Compound; Space group; System; Theory; Remark; Result; experiment
tetragonal Al₂CoIr₂NiZr₂; P4̄m2; neutral missing Co atom, 32-atom supercell; PBEsol+DMFT; -; "long-time d-shell moment in the paramagnet (maximum over sites) 0.750 μ_B; largest instantaneous d-shell moment m_inst 1.542 μ_B"; -
triclinic GeO₈Si₂Sn; P1; -; MACE-MPA-0+D3(BJ) (machine-learned potential); -; "G_VRH 14.99 GPa; Hill-averaged Young's modulus 33.97 GPa; largest normal-mode wavenumber at the simulation cell's Brillouin-zone center 1089 cm^-1; excess enthalpy over a mechanical mixture of Cc GeSiO₄ and Cc SnSiO₄ 3.199 meV/atom; Hill-averaged Poisson ratio 0.133; polycrystalline longitudinal sound velocity 3.278 km/s"; -
monoclinic BeMn₅Te₆; Cm; -; DFT (PBEsol); not the ground state; K0 37 GPa; -
hexagonal Pt₂Sn₂Zn₃; P6₃/mmc; As at the Sn position, 1/12 substitution; DFT (r2SCAN); -; DOS within ~0.4 eV of EF 0.259 states/eV per atom; -
Pt2Ni; I4/mmm; (100) surface, 5.4 Å film; DFT (PBEsol); -; surface energy γ 2.22 J m⁻²; -
monoclinic N₆Nb₃TaZr₂; Pm; -; DFT (PBEsol); doubtful: it relaxed to a cell whose proportions differ from the given one's by over 8%; DOS within ~0.4 eV of EF 0.326 states/eV per atom; -
In2GaNSb2; P3m1; (11-20) surface, 10.3 Å film; MACE-MPA-0 (machine-learned potential); -; surface energy γ 0.12 J m⁻²; -
half-Heusler CuMgSb; -; -; DFT (r2SCAN); -; DOS within ~0.4 eV of EF 0.111 states/eV per atom; -
orthorhombic MgPb₄S₄Se; Imm2; (100) face, 8.1 Å thick layer; mBEEF; -; ionisation energy 4.87 eV; -
chalcopyrite Sb₂SnZn; -; -; hybrid DFT (HSE06); -; "theoretical largest spacing between adjacent energy levels near the Fermi level 0.414 eV; theoretical HOMO-LUMO gap 0.414 eV"; band gap = 0.4 eV
tetragonal Ag₃Cl₄Li; I4̄2m; -; GFN1-xTB (tight binding); -; atomic volume 24.5 Å³/atom; -
monoclinic AgAs₄CuNa₁₀; P2/m; -; LDA (VWN); -; theoretical band-gap energy 0.22 eV; -
rhombohedral Ca₃Cu₄; R3̄; neutral C interstitial defect, 28-atom supercell; hybrid DFT (HSE06); -; DOS within ~0.4 eV of EF 0.366 states/eV per atom; -
orthorhombic BiHfTi; Pnma; neutral Bi-on-Hf antisite, 24-atom cell, μi = μi(pure element); r2SCAN+SOC; doubtful: it includes the strain energy of another functional's geometry; defect formation energy 2.33 eV; -
rhombohedral BaBiO₃; R3̄; Pd at the Bi position (site 2 of 2), 1/8 substitution; DFT (PBEsol); -; substitution energy E_sub 1.74 eV; -
orthorhombic Cd₃Mg₂Se₂Te₃; Imm2; neutral missing Te atom (next to 2 Cd and 2 Mg), 30-atom cell, μi = μi(pure element); DFT (PBEsol); -; defect formation energy 2.68 eV; -